Calculated properties

When a (001)-cut slab of ZnNi4O5 (around 7 Å thick, {110} surface in the parent cubic setting, substitutional Fe on the outermost Ni sites) is calculated with DFT-HSE06 (remark: doubtful), the calculated band gap is 1.63 eV.
When a 2D sheet of Ni3IrSe8 (P-3m1) (layer count 3) is calculated with MS-PBEl, the calculated band gap is 0.00 eV.
When the (11-20) surface of Ru2PtAg (R3m) (4.1 Å film) is calculated with DFT-HSE06, the calculated band gap is 0.00 eV.
When AuPtMg2Ba (Fmm2) is calculated with HSEsol, the calculated band gap is 0.00 eV.
When a (11-20)-oriented InAu2SbBi2 surface (R3m) (4.7 Å thick film) is calculated with DFT-r2SCAN (remark: doubtful: the gap is so narrow that the bands may be crossed or inverted), the calculated band gap is 0.14 eV.
We ran vdW-DF2 on AlPtHf (P-62m) and found that its calculated band gap is 0.00 eV.
When a 2D sheet of MgTe (R-3m) (1L) is calculated with rMS-RPBEl, the calculated band gap is 3.37 eV. Measurements on bulk MgTe (phase not stated) find a band gap of 3.49 eV.
We ran HISS on the (11-20) surface of Fe2CoNi (R3m) (4.9 Å film) and found that its calculated band gap is 0.00 eV.
We ran DFT-HSE06 on the (110) surface of Ta4Nb5Rh (P4/mmm) (9.2 Å film) and found that its calculated band gap is 0.00 eV.
When Pb2HgSr4 (R-3m) is calculated with r2SCAN+rVV10, the calculated band gap is 0.23 eV.
When a (110)-oriented Al5Ni4Ru surface (C2/m) (7.7 Å thick film) is calculated with r2SCAN+rVV10, the calculated band gap is 0.00 eV.
We ran DFT-HSE06 on a (11-20)-oriented Zn2Cd2S3Se surface (R3m) (8.0 Å thick film) and found that its calculated band gap is 2.80 eV.
When Li3PO4 (I-42m) is calculated with DFT (LDA), the calculated band gap is 6.17 eV. As measured, Li3PO4 (Pnma) has an optical gap of 8.37 eV (single crystal, 78 K, optical absorption edge at K = 100 cm-1).
When the (100) surface of MgHg4STe4 (Imm2) (9.1 Å film) is calculated with mBEEF, the calculated band gap is 0.60 eV.
When a (110)-oriented AlGaInP3 surface (Cmc2_1) (7.7 Å thick film) is calculated with DFT-HSE06, the calculated band gap is 2.54 eV.
When the (110) surface of WCo3Al2 (P4/mmm) (3.9 Å film) is calculated with optPBE-vdW, the calculated band gap is 0.00 eV.
We ran vdW-DF-cx on IrTa (Pmma) and found that its calculated band gap is 0.00 eV.
We ran DFT (LDA) on a (11-20)-oriented Ba4N2HBr surface (R-3m) (4.0 Å thick film) (remark: doubtful) and found that its calculated band gap is 1.70 eV.
We ran DFT-PBEsol on a (0001)-cut slab of Ge3N4 (approximately 8 Å thick, with Sb on the outermost N sites) and found that its calculated band gap is 0.72 eV.
We ran DFT-HSE06 on a (110)-oriented AlCu3Co surface (I4mm) (5.6 Å thick film) and found that its calculated band gap is 0.00 eV.
We ran HSE03 on a (010)-oriented IrTi3 surface (Immm) (4.4 Å thick film) and found that its calculated band gap is 0.00 eV. Experimentally, bulk IrTi3 (Pm-3n) has a band gap of 0 eV (a metal, no gap).
We ran HISS+SOC on a (100)-oriented Cd5S4Se surface (I-4) (13.9 Å thick film) and found that its calculated band gap is 2.14 eV.
When MgCdSTe (Pmc21) is calculated with DFT (LDA), the calculated band gap is 1.06 eV.
We ran rev-vdW-DF2 on YCuSb2 (P4/nmm) and found that its calculated band gap is 0.00 eV.
When a (11-20)-oriented Pd2MgSr surface (R-3m) (9.0 Å thick film) is calculated with HSE03, the calculated band gap is 0.00 eV.
When a (10-10)-oriented NaClF2 surface (R-3m) (5.4 Å thick film) is calculated with DFT (LDA), the calculated band gap is 1.13 eV.
We ran HSE03 on GaAl3Mg10Ca2 (C2) and found that its calculated band gap is 0.00 eV.
We ran HISS on the (10-10) surface of Cu3Sn (P63/mmc) (14.3 Å film) and found that its calculated band gap is 0.00 eV. Experiment gives bulk Cu3Sn (Cmcm) a band gap of 0 eV (metallic, no gap).
When a (100)-oriented Mn2CaNP surface (Cmcm) (3.6 Å thick film) is calculated with PBEsol+DMFT, the calculated band gap is 0.00 eV.
When Cd3BeTe3Se (R3m) is calculated with DFT-HSE06, the calculated band gap is 1.88 eV.
We ran DFT-r2SCAN on a (100)-oriented Fe4LuGe2 surface (P4_2/mnm) (10.5 Å thick film) and found that its calculated band gap is 0.00 eV.
When a (100)-oriented TeSe surface (P2_12_12_1) (9.5 Å thick film) is calculated with DFT-PBEsol, the calculated band gap is 0.26 eV. Experiment gives bulk Se0.5Te0.5 (alloy, P3121) an optical gap of 0.75 eV (approximate, nominal composition, optical absorption).